DFT results

As1 Bi1 In2 (space group I-42d), face: (0 0 1)
functional: r2SCAN
share of the equilibrium shape on {001}: 1 %

Bi4 O9 Zn1 (space group P2/c), neutral O-site vacancy, O-rich limit
functional: r2SCAN
formation energy: 0.76 eV

Mg2 Se4 Si1 (space group Pnma)
functional: r2SCAN+rVV10
binding energy of a hydrogen-like donor: 83.0 meV
orbital radius of a hydrogen-like donor: 8.7 Å
static permittivity that screens a point charge: 9.8

Ga15 Si8 Te8 W1 (space group C2)
functional: r2SCAN+rVV10
formation energy: -0.06 eV per atom

Mg2 S1 Se1 (space group R-3m)
functional: HSE06
calculated least direct gap: 3.74 eV
calculated band gap with spin-orbit coupling: 2.77 eV

zinc-blende BP (space group F-43m)
functional: evGW0 from r2SCAN
least direct gap by evGW0: 4.62 eV
experiment: BP (F-43m): smallest direct gap = 4.25 eV (film, photo- and electroreflectance)

LaNi2ZnAl4 (space group Immm), interstitial I
functional: r2SCAN
remark: with one Al atom pushed out of its site, with the framework broken
binding energy of one added I atom: -2.90 eV

Cr1 O32 Si7 Zr8 (space group I-4)
functional: PBE0
density: 5.23 g/cm³
energy above competing phases: 82 meV/atom